First-principles data

tetragonal Hf4RhZn (space group P4/mmm), +2% (001) biaxial strain; DFT (PBEsol); DOS within ~0.2 eV of EF: 0.620 states/eV per atom; strain energy per atom: 8.178 meV atom⁻¹; ⟨σ∥⟩ (tension positive): 3.626 GPa
cristobalite-type AlPO4 (space group I-4), +1.5% uniaxial strain along [100]; N12-SX; calculated Eg^dir: 7.642 eV; strain energy per atom: 0.131 meV atom⁻¹; σ_uniaxial (tensile > 0): 0.763 GPa
monoclinic Na3TaO4 (space group C2/m); HSE06 hybrid DFT; calculated VBM–CBM gap: 3.98 eV
cubic VF3 (space group Pm-3m); SevenNet-l3i5 (machine-learned potential) (remark: without LO-TO splitting); top zone-centre optical mode: 439 cm⁻¹
hexagonal Re2GaC (space group P6_3/mmc); PET-OMat-S (machine-learned potential); Voigt–Reuss–Hill shear modulus: 30.68 GPa; Young's modulus (Voigt–Reuss–Hill average): 88.16 GPa; C11: 261.2 GPa; C12: 221.9 GPa; C13: 195.1 GPa; C33: 348.5 GPa
wurtzite BeSe (space group P6_3mc); DD-r2SCANH; calculated VBM–CBM gap: 4.54 eV; vs experimental value: BeSe (F-43m): band gap = 4.2 eV
tetragonal La2CdO2 (space group I4/mmm), using the La2ZnO2 cell parameters; PET-OMat-S (machine-learned potential) (remark: without LO-TO splitting); top zone-centre optical mode: 384 cm⁻¹
trigonal AuGeAs (space group P3m1); RPA@r2SCAN (remark: doubtful: it includes the strain energy of another functional's geometry); E_form: 0.20 eV/atom
orthorhombic Mg2Zn2STe3 (space group Pmm2), +2% axial strain in the [100] direction; HSEsol; calculated Eg^dir: 2.045 eV
Sr2AlVO6 (space group Fm-3m); HSE06 hybrid DFT; atomic volume: 10.8 A^3/atom
monoclinic ordered Sn0.5Ge0.5 (space group Cm), using the AlGe cell parameters; r2SCAN meta-GGA; average nearest-neighbor distance: 2.684 Å; average distance from the Sn site to its first coordination shell: 2.879 Å
In2AlN3 (space group Pm); HISS; calculated VBM–CBM gap: 2.33 eV
cubic Zr4C3O (space group Pm-3m); MS2; calculated VBM–CBM gap: 0.00 eV
monoclinic AlNbO4 (space group P2_1/c); r2SCAN meta-GGA; unit cell dimension a: 5.418 Å; cell parameter along the b axis: 4.605 Å; lattice parameter c: 5.482 Å; crystallographic density Dx: 4.911 g cm⁻³; average nearest-neighbor distance: 1.918 Å; lattice parameter β (conventional cell): 114.6 °
tetragonal Li3NbO4 (space group I-42m); GAM; atomic volume: 11.9 A^3/atom; vs experimental value: Li3NbO4 (C2/m): volume = 9.48 Å³/atom (300 K, diffraction)
rhombohedral Pt2Cu3 (space group R-3m), +2.4% biaxial strain in (0001), no Poisson relaxation; DFT (PBEsol); DOS within ~0.2 eV of EF: 0.404 states/eV per atom; strain energy per atom: 22.31 meV atom⁻¹; ⟨σ∥⟩ (tension positive): 10.56 GPa
Ta5Co (space group C2/m); HISS; DOS within ~0.2 eV of EF: 0.513 states/eV per atom
LaZn2P2 (space group I4/mmm); r2SCAN meta-GGA; lowest optical-branch frequency at the BZ center (negative for an imaginary mode): 81.73 cm⁻¹; e-ph resistivity at 300 K (I ∥ ab): 41.16 micro-ohm cm; c-axis ρe-ph at 300 K: 43.12 micro-ohm cm; total EPC strength λ: 0.349; mean free path of electrons at 300 K: 6.162 nm
rhombohedral ordered Sn0.25Ge0.75 (space group R-3m), +3% axial strain in the [11-20] direction; SevenNet-l3i5 (machine-learned potential) (remark: without LO-TO splitting); top zone-centre optical mode: 223 cm⁻¹
Ti3Ir2ZnGa2Al (space group Amm2); DFT-LDA; DOS within ~0.2 eV of EF: 0.741 states/eV per atom
CsVOBrCl3 (space group P1), -2% biaxial strain in the (100) plane; OFR2; atomic volume: 26.7 A^3/atom
Ca5B3O9F (space group Cm), at 8 GPa; r2SCAN meta-GGA; unit cell dimension a: 7.964 Å; cell parameter along the b axis: 15.65 Å; lattice parameter c: 3.438 Å; crystallographic density Dx: 3.123 g cm⁻³; average nearest-neighbor distance: 1.662 Å; shortest center-to-vertex distance in the F coordination polyhedron: 2.304 Å; vs experimental value: Ca5B3O9F (Cm): a = 8.129, b = 16.051, c = 3.539 Å (diffraction structure determination, on the paper's own axes)
orthorhombic HfNiSi2 (space group Pmn2_1); HSE12s; DOS within ~0.2 eV of EF: 0.209 states/eV per atom
rhombohedral NiB4 (space group R-3m), +2% biaxial strain in (0001), no Poisson relaxation; MACE-MPA-0 (machine-learned potential); strain energy per atom: 8.330 meV atom⁻¹; ⟨σ∥⟩ (tension positive): 8.701 GPa